DFT results

When silicon substituting for antimony (SiSb) (site 4 of 4) in In5PSb4 (R3m) (on 1 of 12 sublattice sites) is calculated with GGA-PBEsol (remark: doubtful: it relaxed to a cell whose proportions differ from the given one's by over 8%), the density of states within about 0.4 eV of the Fermi level is 0.137 states/eV per atom.
We ran SCAN on V6BiSb3 (R3m) and found that its density of states within about 0.4 eV of the Fermi level is 0.759 states/eV per atom.
We ran PW91 on a neutral Cu-on-Be antisite (12-fold site) in Be4CuAl (Cm) (under -4.5% of biaxial strain in the (110) plane, 36-atom cell) and found that its density of states within about 0.4 eV of the Fermi level is 0.164 states/eV per atom.
When iron substituting for cobalt (FeCo) (site 2 of 2) in C14 TaCo2 (P63/mmc) (12.5% Fe substitution) is calculated with revPBE, the density of states within about 0.4 eV of the Fermi level is 1.306 states/eV per atom, the spin polarisation near the Fermi level is -2.92 %, the net spin moment of the cell is 2.328 μB and the largest spin moment on one atom is 1.312 μB.
We ran GGA-PBEsol on Pb substituting for Zr in ZrMoN2 (P3m1) (1 in 9) and found that its density of states within about 0.4 eV of the Fermi level is 0.386 states/eV per atom.
When Zr2FeB2 (P4/mbm) is calculated with GGA-PBE, the density of states within about 0.4 eV of the Fermi level is 0.422 states/eV per atom, the spin polarisation near the Fermi level is 7.76 % and the largest spin moment on one atom is 0.489 μB.
We ran LDA on a neutral Ga vacancy (next to 4 N) in Ga3AlN3As (P3m1) (32-atom cell) and found that its density of states within about 0.4 eV of the Fermi level is 0.097 states/eV per atom.
We ran r²SCAN on Ti3Se4 (P63/m) and found that its density of states within about 0.4 eV of the Fermi level is 0.539 states/eV per atom.
We ran r2SCAN+rVV10 on In substituting for Ge (4-fold site) in BaZrAl4Ge4 (P2/m) (25% In) and found that its density of states within about 0.4 eV of the Fermi level is 0.374 states/eV per atom.
When Ga substituting for Si in GeSi2C2Sn (Cm) (1 in 10) is calculated with r2SCAN+D3(BJ)-ATM, the density of states within about 0.4 eV of the Fermi level is 0.133 states/eV per atom.
We ran r²SCAN on Ta2NbSi6 (C222) and found that its density of states within about 0.4 eV of the Fermi level is 0.289 states/eV per atom.
We ran PBE+D3(BJ) on bismuth substituting for selenium (BiSe) in ZrSnS2Se2 (P2/m) (on 1 of 8 sublattice sites) and found that its density of states within about 0.4 eV of the Fermi level is 0.248 states/eV per atom.
We ran r²SCAN on Zr5AlSn3 (P63/mcm) and found that its density of states within about 0.4 eV of the Fermi level is 0.585 states/eV per atom.
When a neutral niobium interstitial (Nb_i) in NbP (P-6m2) (periodic cell with 36 atoms) is calculated with WC, the density of states within about 0.4 eV of the Fermi level is 0.359 states/eV per atom.
We ran GGA-PBEsol on HfTiSi4 (P21/m) and found that its density of states within about 0.4 eV of the Fermi level is 0.269 states/eV per atom.
When a neutral molybdenum-on-silicon antisite defect (MoSi) in MoGeSi (I4mm) (periodic cell with 27 atoms) is calculated with GGA-PBE (remark: doubtful), the density of states within about 0.4 eV of the Fermi level is 0.365 states/eV per atom.
Experiment gives Mn3As2 (C2/m) an ordered moment of 4.48 μB (for Mn, give or take 0.13, the largest of four Mn sites, at 3 K, by neutron diffraction, on a powder). We ran GGA-PBEsol on Mn3As2 (C2/m) and found that its density of states within about 0.4 eV of the Fermi level is 0.925 states/eV per atom, its spin polarisation near the Fermi level is -10.99 % and its largest spin moment on one atom is 2.786 μB.
We ran LDA on a neutral vacancy on the niobium sublattice (VNb) in MoNbTe4 (P-6m2) (periodic cell with 24 atoms) and found that its density of states within about 0.4 eV of the Fermi level is 0.343 states/eV per atom.
We ran r²SCAN on δ-MoN (P63mc) and found that its density of states within about 0.4 eV of the Fermi level is 0.358 states/eV per atom.
We ran LDA on VSi3C4 (P3m1) and found that its density of states within about 0.4 eV of the Fermi level is 0.280 states/eV per atom, its spin polarisation near the Fermi level is 1.81 % and its largest spin moment on one atom is 0.161 μB.
We ran vdW-DF-cx on iron substituting for tungsten (FeW) in Ta2WMo2C5 (P3m1) (on 1 of 4 sublattice sites) and found that its density of states within about 0.4 eV of the Fermi level is 0.378 states/eV per atom.
We ran GGA-PBE on a neutral selenium-on-tellurium antisite defect (SeTe) (site 1 of 3) in Pt3Te5Se (R3) (periodic cell with 36 atoms) (remark: doubtful) and found that its density of states within about 0.4 eV of the Fermi level is 0.399 states/eV per atom.
When TaCu (R-3m) is calculated with AM05, the density of states within about 0.4 eV of the Fermi level is 0.746 states/eV per atom.
We ran GGA-PBEsol on manganese substituting for cobalt (MnCo) in Fe7Co (Im-3m) (on 1 of 4 sublattice sites) and found that its density of states within about 0.4 eV of the Fermi level is 0.919 states/eV per atom, its spin polarisation near the Fermi level is 25.02 %, its net spin moment of the cell is 68.08 μB and its largest spin moment on one atom is 2.308 μB.
We ran WC on Al8N5P3 (P3m1) and found that its density of states within about 0.4 eV of the Fermi level is 0.060 states/eV per atom.
We ran GGA-PBE on Si7C (P3m1) and found that its density of states within about 0.4 eV of the Fermi level is 0.093 states/eV per atom and its energy of mixing from C and Si in the P63/mmc structure is 221.7 meV/atom.
When hafnium substituting for titanium (HfTi) in TiMo (Pm-3m) (on 1 of 16 sublattice sites) is calculated with r²SCAN, the density of states within about 0.4 eV of the Fermi level is 1.471 states/eV per atom.
When gallium substituting for aluminum (GaAl) in W3AlC2 (P63/mmc) (25% Ga substitution) is calculated with r²SCAN, the density of states within about 0.4 eV of the Fermi level is 0.591 states/eV per atom.
When a neutral iridium-on-tungsten antisite defect (IrW) in IrWO5 (Amm2) (periodic cell with 28 atoms) is calculated with vdW-DF2, the density of states within about 0.4 eV of the Fermi level is 0.307 states/eV per atom.
When a neutral Hg-on-Mn antisite in HgMnO3 (Pm-3m) (40-atom cell) is calculated with r²SCAN (remark: doubtful), the density of states within about 0.4 eV of the Fermi level is 0.206 states/eV per atom and the spin polarisation near the Fermi level is 19.08 %.
When chlorine substituting for nitrogen (ClN) (next to 1 Ti and 5 Zr) in HfZr2Ti2N5 (I4/mmm) (20% Cl substitution) is calculated with GGA-PBEsol (remark: doubtful: the average over energy may be far from the value at the Fermi level itself, and can even change the other way), the density of states within about 0.4 eV of the Fermi level is 0.395 states/eV per atom.
When Sn substituting for Bi (3-fold site) in α-Bi2Pd (C2/m) (12.5% Sn) is calculated with GGA-PBE, the density of states within about 0.4 eV of the Fermi level is 0.460 states/eV per atom.